Computed values

Cd5Hg2S7 (space group R3m) (in the Cd5Hg2Se7 lattice) was studied in HSE06, where its average nearest-neighbor distance ⟨dNN⟩ equals 2.664 Å and its average distance from the S site to its 4 nearest neighbors equals 2.665 Å.
Within LDA, HfNi2As2 (space group I4/mmm) is found to have a density of states N(E) averaged over approximately EF ± 0.2 eV of 0.553 states/eV per atom.
Within PET-OMat-S (machine-learned potential), In3PAs2 (space group P-3m1) is found to have a bulk modulus B0 of 57 GPa.
Within OFR2, TcAgF6 (space group R-3) is found to have a density of states N(E) averaged over approximately EF ± 0.2 eV of 1.690 states/eV per atom.
MnFeNi4Ga2 (space group P4/mmm) was studied in HSE06 (remark: doubtful: it relaxed to a cell whose proportions differ from the given one's by over 8%), where its volume per atom equals 12.2 Å^3/atom.
Sr3Mg3In2Ga (space group P-62m) was studied in PET-OMAD-S (machine-learned potential), where its bulk modulus B0 equals 32 GPa.
Within r²SCAN, SrAuO2 (space group C2/m) (ε_[010] = -1.5%, uniaxial) is found to have a strain energy of 1.879 meV/atom and a uniaxial stress σ (positive in tension) of -2.358 GPa.
Within r²SCAN+rVV10, cubic perovskite TlNiF3 is found to have a net magnetization of 0.00 μB/atom. Measurements on TlNiF3 (6H, P63/mmc) find a saturation moment per atom of 0.084 μB (77 K).
Within r²SCAN, TiCr2B4 (space group Immm) is found to have an enthalpy of formation of -0.63 eV per atom.
Cu2HgGeS4 (space group Pmn2_1) (at a pressure of 12 GPa) was studied in SevenNet-0 (machine-learned potential), where its volume per atom equals 18.0 Å^3/atom. As measured, Cu2HgGeS4 (I-42m) at ambient pressure has a volume of 19.84 Å³/atom (diffraction).
Within HSE06, Cd4MnPd5 (space group P4/mmm) (ferromagnetic (110) planes stacked antiferromagnetically) is found to have a theoretical energy band gap of 0.00 eV.
Nd2MnRePb2 (space group P-4m2) was studied in PBEsol, where its net magnetization equals 1.58 μB/atom.
Ba2Mg4PbSn3 (space group P-4m2) was studied in MGGAC, where its density of states N(E) averaged over approximately EF ± 0.2 eV equals 0.145 states/eV per atom.
Within vdW-DF2, BaSr3Au4Pb4 (space group C2/m) is found to have an enthalpy of formation of -0.67 eV per atom.
Within N12, KTlCl2 (space group R-3m) is found to have a bulk modulus B0 of 18 GPa.
Pb5ZnSe6 (space group C2/m) (ε_[001] = +2%, uniaxial) was studied in PBEsol, where its volume per atom equals 27.0 Å^3/atom.